Simulation summary

| Compound | Symmetry | Case | Method | Remark | Result | experiment |
|---|---|---|---|---|---|---|
| Fr2NaGaCl5F | I4mm | - | r2SCAN+D3(BJ)-ATM | - | volume 26 Å³/atom | - |
| CsAlF4 | P4/mmm | - | r²SCAN | - | volume 15 Å³/atom | CsAlF4 (P-62m): volume 16.12 Å³/atom (diffraction) |
| rock-salt NaCl | Fm-3m | - | GGA-PBEsol | - | volume 22 Å³/atom | volume 21.99 Å³/atom (293 K, diffraction) |
| rock-salt lanthanum phosphide | - | - | GGA-PBEsol | - | volume 27 Å³/atom | volume 27.18 Å³/atom (diffraction) |
| MnFePt | Imm2 | - | EV93 | not the ground state | density of states within about 0.2 eV of the Fermi level 0.902 states/eV per atom; mean Fermi velocity 3.225 10⁵ m/s; spin polarisation near the Fermi level 1.94 %; largest spin moment on one atom 3.300 μB | - |
| LiBaInSb2 | I-4m2 | - | r²SCAN | - | volume 30 Å³/atom | - |
| GaAl5N5Sb | R3 | - | GGA-PBEsol | - | volume 13 Å³/atom | - |
| In2Bi2Se5 | P-3m1 | (0001) biaxial strain, ε = -3% | SevenNet-0+D3(BJ) (machine-learned potential) | without LO-TO splitting | highest zone-center phonon frequency 166 cm-1 | - |
| Na2ThAs2 | P-3m1 | (11-20) biaxial strain, ε = +2.4% | HSE | - | lattice constant a 4.541 Å; lattice constant c 7.774 Å; density 5.213 g/cm³; mean distance to the nearest neighbour 2.930 Å; shortest distance from Na to its first shell of neighbours 2.907 Å; longest distance from Na to its first shell of neighbours 3.298 Å | - |
| Mg3Y | Pm-3m | - | PET-OMat-S (machine-learned potential) | without LO-TO splitting | highest zone-center phonon frequency 224 cm-1 | - |
| NaMgAgF6 | P312 | cell parameters taken from NaMgCuF6 | GGA-PBEsol | doubtful: the cells may be in different spin or electronic states, so their differences needn't come from the stated change | lowest optical phonon at the zone centre (negative if imaginary) -50.83 cm⁻¹ | - |
| In3P2As | P-3m1 | - | optB88-vdW | - | computed band gap 0.0 eV | - |
| CsSrTlCl6 | P312 | - | r²SCAN | - | mean electron effective mass 1.33 m_e | - |
| CuBiW2O8 | P1 | - | vdW-DF-C09 | - | formation energy -1.9 eV/atom | - |
| La4InAgS8 | F-43m | - | LDA | doubtful: it includes the strain energy of another functional's geometry | formation energy -1.6 eV/atom | - |
| Mg2NiAu | Fm-3m | - | r²SCAN | - | lowest optical phonon at the zone centre (negative if imaginary) 99.13 cm⁻¹; electron-phonon coupling constant λ 0.290; electrons' mean free path at 300 K 16.58 nm | - |